rock-salt NaF (Fm-3m) by HSE06@PBE => calculated band gap 8.25 eV [experiment: band gap = 11.5 eV (approximate value)]
chalcopyrite AgInSe2(110) slab, 13.1 Å thin film by DFT (r2SCAN) => mean distance to the nearest neighbour 2.583 Å, distance between the film's outermost nuclei 11.87 Å, shortest distance between two atoms 2.494 Å
Al2PAs (R3m), S substituting for P, 1 in 7 by PET-OMAD-S (machine-learned potential) => substitution energy -0.55 eV
chalcopyrite CuInSe2(110) slab (I-42d), 4.1 Å thin film by DFT (PBEsol) => mean distance to the nearest neighbour 2.420 Å, distance between the film's outermost nuclei 2.692 Å, shortest distance between two atoms 2.318 Å
Pt2Si(100) slab (I4/mmm), 11.9 Å thin film by PET-OMat-S (machine-learned potential) => surface energy 1.45 J/m²
Hf5N5S2 (C2/m) by SCAN (remark: doubtful: it includes the strain energy of another functional's geometry) => formation energy -1.84 eV per atom
orthorhombic BCr(001) slab, 5.8 Å thin film by PET-OMat-S (machine-learned potential) => surface energy 3.88 J/m²
MgO3Zn2 (I-4m2), neutral magnesium on the zinc site (Mg(Zn)), referenced to the elemental phases, 30 atoms per supercell, biaxial ε∥ = -2.4% in (001) by BLYP (remark: doubtful: it includes the strain energy of another functional's geometry) => formation energy -2.74 eV
AsTa(11-20) slab (P-6m2), 11.8 Å thin film by DFT (PBEsol) => work function 4.33 eV
O4TiZr (I-4m2) by rigid-ion Morse (force field) => shear modulus (Hill average) 76.79 GPa, Young's modulus (Hill average) 203.5 GPa, energy of mixing from TiO2 and ZrO2 in the I41/amd structure 34.66 meV/atom, Poisson's ratio (Hill average) 0.325, longitudinal speed of sound in a polycrystal 8.251 km/s, transverse speed of sound in a polycrystal 4.201 km/s [experiment: O4TiZr (alloy, Pbcn): Young's modulus = 161 GPa (impulse excitation on ceramics of several porosities)]
Al3In (I4/mmm), cadmium substituting for aluminum (Cd(Al)) (site 2 of 2), 1 of 24 replaced by DFT (PBEsol) => density of states within about 0.4 eV of the Fermi level 0.420 states/eV per atom
Mo2Te6W (P3m1) by rev-vdW-DF2 => lattice constant a 3.540 Å, lattice constant c 21.19 Å
CdMgO4Zn2(010) slab (Amm2), 7.9 Å thin film by CHGNet 0.3.0 (machine-learned potential) => surface energy 1.75 J/m²
alpha-Ti (P63/mmc), neutral Ti vacancy, 36-atom cell, from the pure elements by GFN1-xTB (tight binding) => formation energy 0.51 eV [experiment: Ti (P63/mmc): vacancy formation energy = 1.27 eV]
Al2BGaN4 (Aem2), neutral native nitrogen interstitial (N(i)), 32 atoms per supercell, pure elements as reference by SevenNet-0+D3(BJ) (machine-learned potential) => formation energy 3.15 eV
Sb2Ti(101) slab (I4/mcm), 10.8 Å thin film by DFT (PBEsol) => surface energy 1.09 J/m²